First-principles data

Experiment gives the (10-10) surface of GaN (P63mc) an electron affinity of 4.06 eV ((10-10) face, scanning tunnelling spectroscopy in vacuum). At the HSE06@PBE level, the (10-10) surface of wurtzite GaN (P63mc) (11.2 Å film) shows a conduction band minimum below the vacuum level of 3.90 eV.

According to PBE+D3(BJ), a sheet of trigonal ZrPI (P3m1, no. 156) (1 layer) (remark: doubtful) has a conduction band minimum below the vacuum level of 4.78 eV.

At the PET-MAD-S 1.6+D3(BJ) (machine-learned potential) level, monoclinic ordered Hf0.5Zr0.5Se2 (C2/m, no. 12) shows a volume per atom of 25.3 A^3/atom.

At the DFT-PBEsol level, a tetragonal Ti4CN(100) slab (I-4m2, no. 119) (6.2 Å film) shows a ⟨dNN⟩ of 2.033 angstrom, a film thickness t from the outermost nuclear positions of 4.389 angstrom and a minimum distance between any two atoms of 1.976 angstrom.

At the DFT (LDA) level, rhombohedral ordered Cd0.5Zn0.5Al1.5Ga0.5O4 (R3m, no. 160) shows an electron band mass of 0.31 mₑ.

According to DFT-PBEsol, an orthorhombic CoNiB2(010) slab (Amm2, no. 38) (7.2 Å film) has a ⟨dNN⟩ of 1.916 angstrom, a film thickness t from the outermost nuclear positions of 5.680 angstrom and a minimum distance between any two atoms of 1.752 angstrom.

At the DFT-PBEsol level, orthorhombic PtAuSn8 (C222, no. 21) shows a volume per atom of 24.2 A^3/atom.

At the HSE06+D3(BJ)-ATM level, a monoclinic ordered In0.25Ga0.75As0.75Sb0.25(010) slab (Cm, no. 8) (10.4 Å film) shows a conduction band minimum below the vacuum level of 3.98 eV.

According to DFT-PBEsol, a trigonal Mg3SSe2(11-20) slab (P3m1, no. 156) (4.1 Å film) has a surface energy γ of 0.44 J/m^2.

At the rev-vdW-DF2 level, I substituting for Te in Hf2S2SeTe (P3m1) (1 in 4) (remark: doubtful: it includes the strain energy of another functional's geometry) shows a substitution energy E_sub of -0.19 eV.

According to HSE06@PBE, the (001) surface of Ba2SnO4 (I4/mmm) (20.2 Å film) has a conduction band minimum below the vacuum level of 1.18 eV.

According to rev-vdW-DF2, monoclinic Mn2P2As3BrCl2 (Cm, no. 8) has a DOS near EF (about ±0.4 eV) of 0.243 states/eV per atom, a spin polarization around the Fermi energy of 12.10 %, a highest spin moment of any atom of 3.977 μ_B and a ΔE_mix vs. P31m Mn2P2As3Cl3 and P31m Mn2P2As3Br3 of 0.803 meV/atom.

At the HSE06+D3(BJ) level, a neutral Te antisite on the Zn site in monoclinic Hg2ZnTeS2 (Cm, no. 8) (30-atom cell) shows a theoretical HOMO-LUMO energy gap ΔEHL of 0.593 eV, a total spin magnetic moment of the cell of 0.000 μ_B and a highest spin moment of any atom of 0.008 μ_B.

At the DFT-PBEsol level, the (010) surface of TaVO5 (P21/m) (5.6 Å film) shows an E_vac − E_VBM of 6.92 eV.

According to r2SCAN+D3(BJ)-ATM, a neutral Te vacancy in cubic MgTe (Fm-3m, no. 225) (54-atom cell, Te-rich) has a formation energy E_f of 3.51 eV.

At the PET-OMat-S+D3(BJ) (machine-learned potential) level, tetragonal ordered Cs0.25K0.5Rb0.25I0.5Br0.5 (I-4m2, no. 119) shows a formation energy from the elements of -1.85 eV atom⁻¹.